First-principles data

| formula | symmetry | functional | remark | result | measured |
|---|---|---|---|---|---|
| terbium iron carbide (Tb2FeC4) | Ibam | r²SCAN | - | nearest neighbours (C–C) 1.37 Å; nearest neighbours (Fe–C) 1.91 Å; nearest neighbours (Tb–C) 2.41 Å | - |
| BaAg2Au2 intermetallic | I4/mmm | r²SCAN | - | reflectance (450 nm) 44 %; reflectance (550 nm) 59 %; reflectance (633 nm) 50 %; reflectance (650 nm) 50 % | - |
| thallium mercury plutonium selenide (Tl2HgPuSe4) | P2/m | r2SCAN+rVV10 | - | formation energy -0.80 eV per atom | - |
| C8H12Cl2CuN6 | P21/c | r2SCAN+rVV10 | - | site moments (Cu) 0.63 μB; site moments (Cl) 0.09 μB | - |
| iron monoboride | I41/amd | r²SCAN | - | magnetisation 1.52 T; spin polarisation at Fermi level -39 % | FeB (Pnma): net moment = 0.55 μB/atom (from magnetic isotherms, on a polycrystal) |
| strontium gold sulfide (Sr6Au2S) | Pnnm | r²SCAN | - | nearest neighbours (Sr–S) 3.01 Å; nearest neighbours (Sr–Au) 3.11 Å | - |
| CuFe2Se4 | Fd-3m | r²SCAN | - | field gradient Vzz (Cu) 0.09 ×10²¹ V/m²; field gradient's asymmetry (Cu) 0.00; quadrupole coupling size (Cu) 0.471 MHz; highest NQR line (Cu) 0.236 MHz; field gradient Vzz (Fe) -6.31 ×10²¹ V/m²; field gradient's asymmetry (Fe) 0.80 | - |
| Rb5Np2Cl12 | P-1 | r2SCAN+U | - | spin polarisation of current 100 % | - |
| lanthanum palladium silicide (La3Pd2Si3) | Cmcm | r²SCAN | - | mean interband ε2 from 800 to 2500 nm 28 | - |
| thallium strontium vanadium oxide (TlSrVO4) | P212121 | HSE | - | computed least direct gap 4.46 eV; computed band gap with spin-orbit coupling 4.20 eV; computed least direct gap with spin-orbit coupling 4.33 eV | - |
| BeSnAsP | Cc | r²SCAN | - | bulk modulus 73 GPa | - |
| Gd6RhCl10 | P-1 | r2SCAN+rVV10 | - | electrons per atom (filled shells, Gd 5d) 1.7; band centre from the valence band top (filled shells, Gd 5d) -3.56 eV; electrons per atom (filled shells, Gd 4f) 7.1; band centre from the valence band top (filled shells, Gd 4f) -6.27 eV; electrons per atom (filled shells, Rh 4d) 8.1; band centre from the valence band top (filled shells, Rh 4d) -3.27 eV | - |
| Tl3Ge2Br2Cl5 | I4/mmm | HSE | - | computed least direct gap 1.72 eV; computed band gap with spin-orbit coupling 1.65 eV; computed least direct gap with spin-orbit coupling 1.65 eV | - |
| LaYIrZn intermetallic | F-43m | r²SCAN | - | plasma frequency 4.70 eV; rms Fermi velocity 6.19 ×10⁵ m/s; resistivity times mean free path 13.8 ×10⁻¹⁶ Ω m² | - |
| Fe6RhPd12 | R-3 | r²SCAN | - | states at the Fermi level per eV per atom of its element (Fe 3d) 0.86; states at the Fermi level per eV per atom of its element (Rh 4d) 1.24; states at the Fermi level per eV per atom of its element (Pd 4d) 0.32 | - |
| Li3Ca2OsO6 | C2/m | r²SCAN | - | hole mass (at 20° from a) 8.9 m_e; hole mass (at 20° from the normal to the ab plane) 14 m_e; hole mass (along b) 30 m_e | - |
| Mg2Rh3Al | Cmmm | r²SCAN | - | mean Bader basin volume (Mg) 5.0 Å³; mean Bader basin volume (Rh) 23.0 Å³; mean Bader basin volume (Al) 5.9 Å³ | - |
| Gd2GeAt2 | P-3m1 | r2SCAN+rVV10 | - | electron density of states mass 1.3 m_e; effective density of conduction states at 300 K 3.7e+19 per cm³; distance to the next conduction band of its spin 1.31 eV; hole mass 0.92 m_e; hole density of states mass 1.8 m_e; effective density of valence states at 300 K 5.9e+19 per cm³ | - |
| Pt6Ga8Ge | R-3 | r²SCAN | - | interband ε2 (0.5 eV) 36; interband ε2 (0.75 eV) 33; interband ε2 (1 eV) 26; interband ε2 (1.25 eV) 24; interband ε2 (1.5 eV) 24; interband ε2 (2 eV) 25 | - |
| InCrSn2Cl8 | P-1 | r2SCAN+U+rVV10 | - | sizes of spin moments (with spin-orbit coupling, Cr) 2.72 μB; net spin moment (with spin-orbit coupling) 3.00 μB per formula unit | - |
| C15H14Br2N2O3 | P-1 | r2SCAN+rVV10 | - | electron density of states mass 7.3 m_e; effective density of conduction states at 300 K 4.9e+20 per cm³; distance to the next conduction band 0.04 eV; hole mass 5.5 m_e; hole density of states mass 5.3 m_e; effective density of valence states at 300 K 3e+20 per cm³ | - |
| La4SnTe3 | I4/mmm | r2SCAN+rVV10 | - | formation energy -1.67 eV per atom | - |
| Pt5Sn intermetallic | Cmmm | r²SCAN | metallic, and in good metals electrons carry most of the heat | bulk over shear modulus 4.50; longitudinal sound speed 4.02 km/s; transverse sound speed 1.66 km/s; mean sound speed 1.88 km/s; Debye temperature 223 K; minimum lattice thermal conductivity 0.65 W/(m K) | - |
| MnRhZn intermetallic | Cm | r²SCAN | - | field gradient Vzz (Zn) 2.74 ×10²¹ V/m²; field gradient's asymmetry (Zn) 0.61; quadrupole coupling size (Zn) 8.09 MHz; highest NQR line (Zn) 2.28 MHz | - |
| Gd2Co2Hg intermetallic | Cmmm | r²SCAN | - | volume 21.0 Å³ per atom | - |
| calcium hafnium oxide (Ca2HfO4) | Pbam | HSE | - | computed least direct gap 5.46 eV; computed band gap with spin-orbit coupling 5.46 eV; computed least direct gap with spin-orbit coupling 5.46 eV | - |
| ThGeI6 | P-31m | r2SCAN+rVV10 | - | mean electron effective mass 1.30 electron masses | - |
| copper zirconium sulfide (Cu4Zr7S16) | R3m | r²SCAN | - | mean electron effective mass 0.41 electron masses | - |
| MgMn2(BO3)2 | R3 | r2SCAN+U shifted to the HSE06 gap | - | onset of direct absorption at 1 per μm 5.37 eV; computed onset above band gap 0.91 eV; onset of direct absorption at 10 per μm 5.48 eV; direct absorption at 589 nm 0.00 per μm; efficiency of an ideal solar cell 0.5 μm thick by direct absorption 0.0 % | - |
| lanthanum molybdenum nitride (LaMoN3) | P4mm | r²SCAN | - | volume 13.7 Å³ per atom | - |
| lanthanum yttrium phosphide (LaY2P3) | Immm | HSE | - | computed band gap 0.00 eV | - |
| cesium rubidium potassium antimonide (CsRbKSb) | P-3m1 | r2SCAN+rVV10 shifted to the HSE06 gap | - | refractive index at long wavelengths 2.53; electronic permittivity 6.41; refractive index at 589 nm 2.76; birefringence at long wavelengths 0.104; birefringence at 589 nm 0.697; onset of direct absorption at 1 per μm 1.14 eV | - |